| compound | symmetry | system | theory | remark | computed E_g (direct) [eV] | experiment |
|---|---|---|---|---|---|---|
| Ruddlesden-Popper HfSr2O4 | - | -1.6% (100) biaxial strain | HSE06@PBE | - | 5.611 | - |
| orthorhombic MoW2Si6 | C222 | +2.4% (100) biaxial strain | HSE06 hybrid DFT | - | 1.009 | - |
| 18R-ZnS | R3m | initialized in form 1 of R3m | HSE06 hybrid DFT | - | 3.267 | ZnS (zincblende, F-43m): band gap 3.68 eV (300 K) |
| NaI | Fm-3m | - | GW (G0W0@PBE) | - | 5.481 | band gap 5.89 eV |
| 1T-PtS2 | P-3m1 | - | HSEsol | - | 1.558 | - |
| BeGeS3 | R3m | -2.4% biaxial strain in the (0001) plane, other dimensions held | r²SCAN+rVV10 | - | 1.396 | - |
| orthorhombic ordered Mg0.5Zn0.5O | Pmn2_1 | [010] axis strained by -3%, remaining dimensions unchanged | revPBE+D3 | - | 2.095 | Mg0.5Zn0.5O (alloy, P63mc): band gap 4.5 eV (film) |
| hexagonal HgKSb | P6_3/mmc | - | PBEsol0 | doubtful: the step to a band edge, which was taken from another method's bands, may not hold here | 0.730 | - |
| α-Si3N4 | P31c | +1% biaxial strain in the (0001) plane | DFT (PBE) | - | 4.545 | unstrained Si3N4 (P31c): optical gap 5.6 eV (powder, diffuse reflectance edge) |
| monoclinic Cr3WO12 | Pm | +3% (001) biaxial strain | PBE0 | - | 3.095 | - |
| Ge2Sc2Te5 | P-3m1 | +2.4% biaxial strain in the (0001) plane | HSEsol | - | 1.063 | - |
| tetragonal Al4PSbAs2 | I-4 | +1.6% (001) biaxial strain | PBE+D3(BJ) | - | 0.992 | - |
| hexagonal GaInSSe | P-6m2 | uniaxial [0001] strain of -3% | HSE06@PBE | - | 1.101 | - |
| TiGe | F-43m | - | HSE03 | - | 0.570 | - |
| tetragonal NbAlPb2O6 | P4/mmm | - | DFT (PBEsol) | - | 0.822 | - |
| rhombohedral ordered Sc0.6Al0.4N | R-3m | -4.5% (0001) biaxial strain | DFT (PBE) | - | 1.082 | - |
| rhombohedral Bi2LiKO6 | R32 | - | HSE06@PBE | - | 0.901 | - |
| Cu2InScO4 | P-31m | - | HSE06 hybrid DFT | - | 2.527 | - |
| In2SeS | P-3m1 | -0.5% biaxial strain in the (0001) plane | HSE06@PBE | - | 1.360 | - |
| W2MoO9 | Cmmm | +2% uniaxial strain along [010], other dimensions held | HSE06@PBE | - | 2.537 | - |
| tetragonal TiHfPb2O6 | P4/mmm | external pressure of 3 GPa | HSE06 hybrid DFT | - | 2.824 | - |
| CsHgAs3O6 | R3 | - | DFT (PBEsol) | - | 1.813 | - |
| rhombohedral Ga2AsBr | R3m | with the lattice vectors of Ga2PBr | PBE0@PBE | - | 2.186 | - |
| monoclinic VTaO5 | Pm | external pressure of 6 GPa | DFT (PBE) | - | 1.349 | - |